Simulation summary

Crystal; Symmetry; System; observed; Theory; Remark; Calculated electronic band gap [eV]
orthorhombic lead(II) zirconate (PbZrO3); Amm2; external pressure of 1.5 GPa; -; DFT-HSE06; -; 3.67
CaIrO3-type gallium sesquioxide; -; -; Ga2O3 (β, C2/m): band gap = 4.85 eV; HSE06@PBE; -; 3.03
rhombohedral CdHgSTe; R3m; external pressure of 1 GPa; -; PBEsol+D3; -; 0.00
Si2GeSn; R3m; -0.5% uniaxial strain along [11-20]; -; DFT (LDA); -; 0.00
orthorhombic magnesium difluoride (MgF2); Imma; initial structure: Imma; MgF2 (P42/mnm): band gap = 12.0 eV; PBE0; -; 9.27
monoclinic Cs3La3Si2Br4; Cc; -; -; PBE+D3(BJ); -; 0.70
rhombohedral potassium metaniobate; R3m; initial space group R3m; -; GW (G₀W₀@PBEsol); -; 3.94
Zn2SeTe; P3m1; at 8 GPa; ZnSe0.5Te0.5 (alloy, F-43m) at ambient pressure: band gap = 2.3 eV; GW (G₀W₀@LDA); -; 1.48
cubic trizinc diantimonide (Zn3Sb2); Pn-3m; -; -; PBE+rVV10L; -; 0.00
vacancy-ordered double perovskite Cs2SnCl6; Fm-3m; -; optical gap = 4.66 eV (diffuse reflectance); HSEsol; -; 3.91
antimony(III) iodide (SbI3); -; two-dimensional (2D) nanosheet, -0.8% in-plane biaxial strain; -; DFT-r2SCAN; -; 2.46
Si3As4; P31c; -1.2% biaxial strain in the (0001) plane; -; WC; -; 0.28
trigonal HgZnSe2; P-3m1; -; -; DFT (LDA); -; 0.22
IrV2NbO8; C2/m; -; -; vdW-DF-C09; -; 0.00
monoclinic W2Mo5; C2/m; -; -; DFT-r2SCAN; -; 0.00
cubic Ga4C; P-43m; -; -; DFT (LDA); -; 0.00
InGaAl2N4; P-42m; -; -; HSE06@PBE; -; 3.12
Pb2ZrHfO6; P4/mmm; at 9 GPa; -; WC; -; 2.35
trigonal Cr2Si; P-3m1; -; -; DFT-r2SCAN; doubtful; 0.00
hcp Al; P63/mmc; -; Al (phase not stated): band gap = 0 eV (a metal, no gap); DFT-PBE; -; 0.00
rhombohedral InAlSb2; R3m; -2% axial strain in the [0001] direction; -; PBE0@PBE; -; 1.43
tetragonal SnGeO4; I4_1/a; -; -; HSE06@PBE; -; 2.95
monoclinic CrWN2; Cm; -; -; HSE03; -; 0.00
Co3InN; Pm-3m; +2% uniaxial strain along [111], other dimensions held; -; RPBE; -; 0.00
Ba2ZrTiO6; Amm2; -; Ba2ZrTiO6 (alloy, Pm-3m): band gap = 3.3 eV (diffuse reflectance); HSEsol; -; 4.27
NbTiAl10; P312; -; -; DFT-PBEsol; -; 0.00
trigonal BaGeAs2; P3m1; -; -; DFT-HSE06; -; 0.00
rhombohedral Pb7S4Se3; R-3m; R-3m ordered phase, 43% dissimilar pairs; -; SCAN; -; 0.50
β-trisilicon tetranitride; P6_3/m; -; Si3N4 (amorphous): band gap = 5.0 eV (298 K); HSE06@PBE; -; 5.79
orthorhombic Sn3SiO8; Pmm2; -; -; optB86b-vdW; -; 1.36
layered lithium niobite; -; external pressure of 1.5 GPa; -; HSE06@PBE; -; 2.42
KNaGeF6; F-43m; -1% biaxial strain in the (001) plane; -; HSE06@PBE; -; 8.08